Calculations on the (001) IrSi surface (Pnma) (outer planes as cut: Ir/Si/Si/Ir at depths of 0.0/0.9/1.7/2.6 Å, axes: 5.6 × 3.3 × 6.3 Å) with rev-vdW-DF2 (remark: not checked against measurements) yield a work function of 5.12 eV. In the lab, IrSi (Pnma) shows a work function of 5.08 eV (photoemission in UHV).
Calculations on the (110) HfSi surface (Pnma) (outer planes as cut: Si/Si/Hf/Hf at depths of 0.0/0.3/0.7/1.2 Å, axes: 6.9 × 3.8 × 5.2 Å) with r²SCAN+rVV10//rev-vdW-DF2 (remark: not checked against measurements) yield a work function of 4.95 eV.